Computed values

- Ga2AlP2As(11-20) [P3m1, #156], thickness t = 4.0 Å: SCAN (remark: doubtful: it includes the strain energy of another functional's geometry) surface energy 0.69 J m-2
- LaNiBN(001) [P4/nmm, #129], thickness t = 7.4 Å: vdW-DF2 (remark: doubtful: it includes the strain energy of another functional's geometry) surface energy 0.88 J m-2
- CuGaSiO4 [Cc, #9]: vdW-DF-cx calculated widest DOS gap near the Fermi level EF 0.760 eV, calculated ε(lowest unoccupied) − ε(highest occupied) 0.760 eV
- Cd3ZnSeSTe2 [Cm, #8]: Stillinger-Weber (force field) bulk modulus B0 54 GPa
- InGaAlAs3(010) [Imm2, #44], thickness t = 4.1 Å: HSE06@PBE ionisation energy 5.59 eV
- Nb2As3P [Cm], (010) surface, 6.7 Å film: DFT (PBEsol) work function 4.58 eV
- TiIrSi2(010) [Pmc21, #26], thickness t = 13.9 Å: DFT (r2SCAN) electronic density of states near the Fermi level (within about 0.2 eV) 0.565 states/eV per atom
- PdPt [P4/nmm, #129]: DFT (PBE) electronic density of states near the Fermi level (within about 0.2 eV) 1.846 states/eV per atom
- V2SeS [Pmmn, #59]: DFT (PBEsol) ΔHf -0.85 eV per atom
- TiV4Si3 [I4/mcm, #140]: DFT (r2SCAN) (remark: doubtful: it includes the strain energy of another functional's geometry) ΔHf -0.59 eV per atom
- alpha-tin(II) oxide [P4/nmm, #129], 2D sheet, 1-layer: PBEsol+D3(BJ) ionisation energy 5.45 eV [lab value: SnO (P4/nmm): ionisation energy 4.65 eV (film, p-type, measured in air, photoelectron spectroscopy in air)]
- Y2TaNbO8 [P2]: MACE-MPA-0 (machine-learned potential) G_VRH 61.53 GPa, VRH-averaged elastic modulus E 160.7 GPa, highest zone-center phonon frequency of the computed cell 766.2 cm^-1, ν (Hill average) 0.306, polycrystalline longitudinal sound velocity 5.904 km/s, shear sound speed (polycrystalline) 3.123 km/s
- HfZrS4(010) [P21/c, #14], thickness t = 9.4 Å: PET-OMat-S (machine-learned potential) surface energy 0.38 J m-2
- NaFeF3 [Cmcm], (110) surface, 9.0 Å film: DFT (PBE) ionisation energy 4.10 eV
- Ba4FeNiO8 [Pc, #7], neutral vacancy on the O sublattice (site 4 of 8), 28-atom simulation cell: DFT (PBEsol) electronic density of states near the Fermi level (within about 0.4 eV) 0.272 states/eV per atom, spin polarisation of the electronic states near the Fermi level -15.56 %, net spin magnetisation per cell 13.29 μ_B, max. atomic spin moment ms 2.884 μ_B
- Cd2As3P [C2, #5]: DFT (PBEsol) (remark: doubtful) total (electronic + ionic) dielectric constant 19.7
- Cd2Zn3S5 [Cm, #8], Tl replacing Cd (site 1 of 2), substituted fraction x = 1/6: DFT (PBE) (remark: doubtful: the moment doesn't fit the electron count, so bands are partly filled on this k-mesh) calculated widest DOS gap near the Fermi level EF 0.729 eV, calculated ε(lowest unoccupied) − ε(highest occupied) 0.000 eV
- BiPd(10-10) [P63/mmc, #194], thickness t = 11.1 Å: DFT (PBE) electronic density of states near the Fermi level (within about 0.2 eV) 0.611 states/eV per atom
- WMo2S6, neutral W antisite on the Mo site in a sheet, supercell size: 36 atoms, reference: pure elements: DFT (LDA) (remark: doubtful: it includes the strain energy of another functional's geometry) energy of formation 0.26 eV
- rock-salt stannous selenide [Fm-3m, #225]: PW91 (remark: doubtful: the gap is so narrow that the bands may be crossed or inverted) calculated minimum direct band gap 0.086 eV [lab value: SnSe (orthorhombic layered Pmcn, Pnma): smallest direct gap 1.05 eV (300 K, polarised white-light reflection/transmission)]
- ZrTi5N6 [C2/m, #12]: MACE-MPA-0 (machine-learned potential) lowest zone-center optical phonon frequency (negative if imaginary) 143.6 cm^-1
- Ga2Al2AsP3 [Pm, #6]: WC calculated energy gap 1.26 eV
- WMoTe4, Sb replacing Te (next to 2 Mo and 1 W) in a sheet, substituted fraction x = 1/24: DFT (PBE) (remark: doubtful) work function 4.76 eV
- TaVO5(010) [P21/m, #11], thickness t = 3.7 Å: DFT (r2SCAN) surface energy 0.60 J m-2